Computed values

We ran AM05 on Mg2HgTeSSe (Pm) and found that its calculated band gap is 0.79 eV.
We ran DFT-PBEsol on Ag substituting for Cu in MgScCu2Ga2 (P-3m1) (1 in 12) and found that its density of states within about 0.4 eV of the Fermi level is 0.421 states/eV per atom.
When TiIr2Cu (P4/mmm) is calculated with HSEsol, the density of states within about 0.4 eV of the Fermi level is 0.606 states/eV per atom.
We ran optPBE-vdW on niobium-site molybdenum in NbHf4C4 (I4/m) (1 in 4) and found that its density of states within about 0.4 eV of the Fermi level is 0.408 states/eV per atom.
We ran DFT-HSE06 on a neutral palladium-on-gold antisite defect (8-fold site) in Au4PdSr (P-6m2) (36-atom cell, from the pure elements) (remark: doubtful: it includes the strain energy of another functional's geometry) and found that its formation energy is -0.33 eV.
We ran DFT-r2SCAN on manganese-site cadmium in MnCuTe2 (P-4m2) (25% Cd) (remark: doubtful: the smearing may have much effect on the result) and found that its net spin moment of the cell is 11.16 μB.
We ran PBEsol+DMFT on the Au3TiMg2 (101) surface (P4/mmm) (9.1 Å film) and found that its largest lasting moment of a d shell in the paramagnet is 0.561 μB, its largest instantaneous moment of a d shell is 1.746 μB and its mass enhancement of the quasiparticles is 1.313.
We ran DFT-PBEsol on MoSi (P4/nmm) and found that its density of states within about 0.4 eV of the Fermi level is 0.360 states/eV per atom.
We ran DFT-r2SCAN on strontium-site yttrium (16-fold site) in Ag11Sr3 (C2/m) (1 in 6) and found that its density of states within about 0.4 eV of the Fermi level is 0.353 states/eV per atom.
We ran DFT-PBEsol on Cr3Co (Cmcm) (remark: doubtful) and found that its volume is 11.1 Å³ per atom.
We ran DFT-r2SCAN on Ca2SrO3 (P-3m1) and found that its volume is 15.0 Å³ per atom.
When Ni3Pd3Ge2Si (P-62m) is calculated with DFT-r2SCAN, the volume is 13.0 Å³ per atom.
Experimentally, Cs2P2MnSe6 (P21/c) has a = 6.476, b = 13.006 Å (single crystal, 296 K, single-crystal X-ray diffraction, on the paper's own axes). When Cs2P2MnSe6 (P21/c) is calculated with DFT-r2SCAN, the lattice constant a is 6.468 Å, the lattice constant b is 13.19 Å, the lattice constant c is 10.05 Å and the β of the conventional cell is 126.5 °.
We ran DFT-PBEsol on the Cd3Se2Te (010) surface (Fdd2) (6.6 Å film) and found that its ionization energy is 5.53 eV.
When the (100) surface of Y2IrNi (P21/m) (10.4 Å film) is calculated with optPBE-vdW, the density of states within about 0.2 eV of the Fermi level is 0.574 states/eV per atom.
We ran BEEF-vdW on the CuMgAs (10-10) surface (P63mc) (7.1 Å film) (remark: doubtful: the gap is so narrow that the bands may be crossed or inverted) and found that its calculated smallest direct gap is 0.141 eV.